First-principles data

tetragonal Sc8Zr2ZnHg in No. 139 was studied in MACE-MPA-0 (machine-learned potential), where its average volume per atom equals 23.2 A^3/atom.
Within DD-RSH-CAM, trigonal CsLiNiF6 in No. 149 (on the lattice of CsLiPdF6) is found to have a calculated smallest valence-to-conduction band gap at the same k-point of 8.866 eV.
orthorhombic MoPd in No. 51 was studied in hybrid DFT (HSE06) (remark: without LO-TO splitting), where its highest-frequency Γ mode without LO–TO splitting equals 220 cm⁻¹.
hexagonal CaInGe in No. 194 was studied in DFT (r2SCAN), where its density of states within about 0.2 eV of the Fermi energy equals 0.449 states/eV per atom, its direction-averaged Drude plasma frequency equals 4.792 eV, its intraband plasma energy for polarisation parallel to the basal plane equals 4.834 eV, its c-axis Drude plasma frequency equals 4.709 eV, its mean ρ0 × λ over crystal directions equals 18.04 10⁻¹⁶ Ω m² and its ab-plane ρ × λ equals 18.64 10⁻¹⁶ Ω m².
Within DD-RSH-CAM, monoclinic Cs2PbBr4 in No. 12 (+1% biaxial strain in the (010) plane) is found to have a calculated smallest valence-to-conduction band gap at the same k-point of 5.225 eV.
orthorhombic BeZn3Se3Te in No. 25 was studied in DFT (r2SCAN), where its average volume per atom equals 22.7 A^3/atom.
Within DFT-PBEsol, monoclinic Rb2Zn2OSe2 in No. 12 is found to have an average volume per atom of 23.4 A^3/atom.
delafossite LaCuO2 in No. 166 (+2% uniaxial strain along [11-20]) was studied in MACE-MPA-0 (machine-learned potential), where its average volume per atom equals 18.6 A^3/atom. Experimentally, unstrained LaCuO2 (R-3m) has a volume of 18.10 Å³/atom (diffraction).
Within MACE-MPA-0 (machine-learned potential), hexagonal yttrium indium oxide (YInO3) in No. 185 is found to have an E_f of -2.73 eV atom⁻¹.
orthorhombic Y2S2Se in No. 71 was studied in r2SCAN+D3(BJ), where its average volume per atom equals 27.2 A^3/atom.
orthorhombic PdNiSi2 in No. 31 (on the lattice of CoNiSi2) was studied in hybrid DFT (HSE06), where its density of states within about 0.2 eV of the Fermi energy equals 0.194 states/eV per atom.
Pb2SeTe in Pmm2 (+2.4% uniaxial strain along [010], other dimensions held) was studied in DFT (r2SCAN), where its lowest zone-center optical phonon frequency (negative if imaginary) equals -59.72 cm⁻¹.
hexagonal La2PdCuGe2 in No. 187 (at 1.5 GPa) was studied in hybrid DFT (HSE06), where its calculated bandgap energy equals 0.00 eV.
Within DFT-PBEsol, rhombohedral ZrSiC2 in No. 160 is found to have a calculated smallest valence-to-conduction band gap at the same k-point of 0.971 eV.
LaAgBi2 in P4/nmm was studied in DFT-PBEsol, where its lowest zone-center optical phonon frequency (negative if imaginary) equals 39.76 cm⁻¹.
2H-tungsten disulfide in No. 194 (+4.5% shear strain between [0001] and [1-100]) was studied in HSE06+D3, where its lowest zone-center optical phonon frequency (negative if imaginary) equals 15.63 cm⁻¹.
monoclinic Co3PdNi8 in No. 12 was studied in PBEsol+DMFT, where its calculated bandgap energy equals 0.00 eV.
RbK3Na2P2 in P3m1 was studied in r2SCAN+SOC, where its hole effective mass mh* harmonically averaged over directions equals 1.220 m₀.
Within DFT (r2SCAN), zinc-blende AlP in F-43m (+1% biaxial strain in the (110) plane, other dimensions held) is found to have an average nearest-neighbour interatomic distance of 2.382 Å, a minimum distance from Al to its nearest neighbors of 2.382 Å and a distance from Al to its farthest first-shell neighbor of 2.389 Å.
orthorhombic LaLuCo2Si2 in No. 74 was studied in DFT (r2SCAN) (remark: doubtful: two programs disagree under PBEsol), where its density of states within about 0.4 eV of the Fermi energy equals 0.468 states/eV per atom.
rhombohedral ordered Mg0.5Zn0.5S in No. 166 was studied in hybrid DFT (HSE06), where its average volume per atom equals 23.1 A^3/atom.
Within DFT-PBEsol, orthorhombic La3Bi2Se in No. 71 (on the lattice of La3Bi2Te) is found to have a density of states within about 0.2 eV of the Fermi energy of 0.408 states/eV per atom.
Within DFT (LDA), tetragonal Zr4RhIn in No. 123 is found to have an average volume per atom of 19.9 A^3/atom.
Within hybrid DFT (HSE06), rhombohedral Cd3BeSeTe3 in No. 160 is found to have an E_f of -0.57 eV atom⁻¹.
2H-cuprous aluminate (+2% biaxial strain in the (11-20) plane) was studied in PET-OMat-S (machine-learned potential), where its strain energy per atom equals 10.80 meV atom⁻¹ and its mean in-plane normal stress in the tension-positive convention equals 8.154 GPa.
Cu2ZnI4 in P-42m was studied in r2SCAN+SOC, where its hole effective mass mh* harmonically averaged over directions equals 0.581 m₀.
Within DFT (r2SCAN), Zr2TaNbO8F2 in P2 is found to have an average volume per atom of 13.3 A^3/atom.
2H-WSe2 in P63/mmc (at 0.5 GPa) was studied in r2SCAN+D3(BJ), where its volumetric change equals -1.122 %.
orthorhombic ordered CsCl0.2I0.8 in No. 71 was studied in DFT-PBEsol, where its calculated smallest valence-to-conduction band gap at the same k-point equals 3.909 eV.
monoclinic KNa3Cu2As2 in No. 6 was studied in r2SCAN+D3(BJ), where its enthalpy of mixing ΔH_mix from the Cmcm end members Na2CuAs and K2CuAs equals 26.25 meV atom⁻¹.
BaSr2Ga in P4/mmm was studied in DFT-PBEsol, where its average volume per atom equals 40.6 A^3/atom.
cubic TiNbAl4 in No. 216 (on the lattice of LuNbAl4) was studied in hybrid DFT (HSE06) (remark: without LO-TO splitting), where its highest-frequency Γ mode without LO–TO splitting equals 491 cm⁻¹.